DFT results

Q: What does DFT-PBEsol give for the (10-10) surface of W2Ta in P-3m1 (15.8 Å film)?
A: The electronic DOS in a window of about ±0.2 eV centered on the Fermi energy is 0.703 states/eV per atom.

Experimentally, Co (cubic close-packed (fcc), nanocrystalline, Fm-3m) has an ordered moment of 1.8 μB (film, 21.6 nm, for Co, 300 K, SQUID magnetometry).
Q: What does DFT (LDA) give for face-centered cubic cobalt metal?
A: The electronic DOS in a window of about ±0.2 eV centered on the Fermi energy is 1.205 states/eV per atom, the mean magnitude of the group velocity on the Fermi surface is 3.616 10⁵ m/s, the near-E_F spin polarization is -73.92 % and the largest single-site spin moment (m_max) is 1.682 Bohr magnetons.

Q: What does r2SCAN+SOC give for IrPtSi2 in P21/m?
A: The electronic DOS in a window of about ±0.2 eV centered on the Fermi energy is 0.123 states/eV per atom.

Q: What does r2SCAN+rVV10 give for a (110)-oriented surface of CsCl-type FeTi (8.2 Å slab)?
A: The electronic DOS in a window of about ±0.2 eV centered on the Fermi energy is 0.781 states/eV per atom.